DFT results

Cs2CaCd2S4 (C2/m), in the Cs2CaCd2Se4 lattice / GW (G0W0 from r²SCAN) / calculated energy band gap 3.35 eV
TaRuCo (P6_3/mmc), ε_[0001] = +1.5%, uniaxial / MACE-MPA-0 (machine-learned potential) / lowest q = 0 optical phonon frequency ν_opt (minus sign if imaginary) 83.40 cm-1
Na3Ba2CaP2Sb (Amm2) / r2SCAN meta-GGA / hole effective mass (harmonic mean over directions) 0.449 mₑ / highest phonon frequency at q = 0 for the cell used in the calculation 221.3 cm-1 / mixing energy relative to Na3Ba3P2Sb and Na3Ca3P2Sb in the P-62m structure 8.589 meV per atom
Ba2Zn4Bi3P (C222) / r²SCAN+SOC (remark: doubtful: it includes the strain energy of another functional's geometry) / formation energy from the elements -0.44 eV atom⁻¹
SrIr5 (P6/mmm) / DFT (PBEsol) (remark: doubtful) / ρλ figure of merit for basal-plane transport 8.579 10⁻¹⁶ Ω m²
InAlO3 (R3m) / PBEsol+D3(BJ) / C33 332.9 GPa / C44 104.4 GPa / Voigt-Reuss-Hill Poisson ratio ν_VRH 0.305 / polycrystalline longitudinal sound velocity 7.328 km/s / transverse sound velocity v_t of the polycrystalline aggregate 3.884 km/s / Debye temperature Θ_D from the average sound velocity 582.6 K
Cd5Sn3Se8 (R-3m), +3% biaxial strain in the (0001) plane / r2SCAN meta-GGA / (0001) out-of-plane strain -3.061 %
Ag2ZnGeTe2Se2 (P1) / DFT (PBEsol) / Hill shear modulus 17.37 GPa / VRH-averaged elastic modulus E 46.91 GPa / Voigt-Reuss-Hill Poisson ratio ν_VRH 0.350 / polycrystalline longitudinal sound velocity 3.560 km/s / transverse sound velocity v_t of the polycrystalline aggregate 1.709 km/s / Debye temperature Θ_D from the average sound velocity 191.2 K
Zr2VFe3 (R-3m), at 16 gigapascals / r2SCAN meta-GGA (remark: doubtful) / a 4.931 angstrom / cell length c 11.81 angstrom / D_calc 8.032 g/cc / average nearest-neighbour interatomic distance 2.569 angstrom / minimum first-shell coordination distance d_min of Fe 2.429 angstrom / distance from iron to the furthest atom in its first coordination sphere 2.869 angstrom
BaSe3 (P-42_1m) / PET-MAD-S 1.6 (machine-learned potential) / average lattice thermal conductivity at 300 K 0.883 W m⁻¹ K⁻¹ / basal-plane (⊥ c) lattice thermal conductivity at T = 300 K 0.899 W m⁻¹ K⁻¹ / c-axis lattice thermal conductivity at 300 K 0.850 W m⁻¹ K⁻¹ / isotopically pure lattice thermal conductivity κ_pure at 300 K, averaged over x, y and z 0.885 W m⁻¹ K⁻¹; vs expt.: thermal conductivity 1.07 W/(m K) (polycrystal, 295 K, total thermal conductivity of a semiconductor)
TiVRu2Si4 (P4/mmm) / HSE06 hybrid DFT / K_0 218 GPa
Sn2ZrS2Se4 (P-3m1) / HSE06 hybrid DFT / calculated E_g (direct) 1.586 eV
AlB3N4 (P-43m), ε_[110] = -1.5%, uniaxial / GFN1-xTB (tight binding) / energy difference ΔE with respect to the unstrained lattice 2.470 meV per atom / uniaxial stress (tension positive) -7.369 GPa
In2PbBr2I2 (C2/m) / SevenNet-l3i5 (machine-learned potential) / cell volume per atom 41.5 A^3/atom
wurtzite MgTe (P6_3mc), (0001) in-plane biaxial strain of +0.75% / r2SCAN meta-GGA / calculated E_g (direct) 3.067 eV; vs expt.: unstrained MgTe (β, wurtzite, P63mc): band gap 3.49 eV (direct)
ZrNb2Mo (P4/mmm) / r2SCAN meta-GGA / electronic density of states near the Fermi level (within about 0.2 eV) 1.161 states/eV per atom / average v_F 4.332 10⁵ m/s / intraband plasma frequency ω_p (isotropic average) 6.069 eV / intraband plasma energy for polarisation parallel to the basal plane 6.332 eV / c-axis unscreened plasma energy 5.504 eV / directionally averaged resistivity–mean free path product 7.100 10⁻¹⁶ Ω m²
TlZnF3 (Pm-3m) / DD-RSH-CAM / calculated E_g (direct) 6.701 eV
Pb2Cl5F (I4mm) / HSE06 hybrid DFT / formation energy from the elements -1.03 eV atom⁻¹
SrLa2Se4 (Fd-3m) / DFT (PBEsol) / Voigt-Reuss-Hill Poisson ratio ν_VRH 0.419
KSnGaF6 (P312) / r2SCAN meta-GGA / formation energy from the elements -2.70 eV atom⁻¹
AgNi2Cu3 (P6/mmm) / HSE12s / C44 45.72 GPa / Voigt-Reuss-Hill Poisson ratio ν_VRH 0.305 / polycrystalline longitudinal sound velocity 4.606 km/s / transverse sound velocity v_t of the polycrystalline aggregate 2.438 km/s / Debye temperature Θ_D from the average sound velocity 342.1 K
ZnSiSb2 (Pna2_1) / HISS / calculated energy band gap 1.16 eV
PdSi2 (Fm-3m), in the PdAl2 lattice / PBEsol+DMFT / calculated energy band gap 0.00 eV
NiZnSi (Pmmm) / r2SCAN meta-GGA / formation energy from the elements -0.18 eV atom⁻¹
8H-ZnS (P6_3mc) / DFT (PBEsol) (remark: without LO-TO splitting) / highest optical phonon frequency at Γ 339 cm-1; vs expt.: ZnS (F-43m): highest zone-centre phonon 276.9 cm⁻¹ (inelastic neutron scattering at room temperature)
PbCd2SSe2 (P-3m1), in the PbSn2SSe2 lattice / HSE06 hybrid DFT / calculated energy band gap 1.00 eV
SrCa4CdSe6 (C2/m), (010) in-plane biaxial strain of -1.2% / r2SCAN meta-GGA / distance from selenium to the furthest atom in its first coordination sphere 3.067 angstrom / (010) out-of-plane strain 0.900 %
orthorhombic InS / r2SCAN meta-GGA (remark: doubtful: it relaxed to a cell whose proportions differ from the given one's by over 8%) / formation energy from the elements -0.70 eV atom⁻¹; vs expt.: formation enthalpy -140.6 kJ/mol, or -0.7286 eV/atom (298 K)
AgSn2Te3 (Immm), ε_[010] = +1%, uniaxial / PET-MAD-S 1.6 (machine-learned potential) / energy difference ΔE with respect to the unstrained lattice 0.758 meV per atom / uniaxial stress (tension positive) 0.770 GPa
Cd2Mg2STeSe2 (Amm2) / GLLB-SC / conduction-band effective mass 0.19 mₑ
KBrCl2 (P6_3/mmc) / GW (G0W0 from r²SCAN) / calculated energy band gap 5.85 eV
VHfTaC3 (P-3m1) / HISS+SOC / calculated energy band gap 0.00 eV